{"compound": "AlB2-type ZrB₂", "method": "HSE12s", "volume per atom [Å3/atom]": 10.1, "measured": "volume 10.18 Å³/atom (diffraction)"}
{"compound": "Ga₃AlPAs₃", "space_group": "#160", "system": "ε_biax = +1.2% in the (112̄0) plane", "method": "PBEsol", "min. optical phonon freq. at Γ (imag. as negative) [cm⁻¹]": 49.91}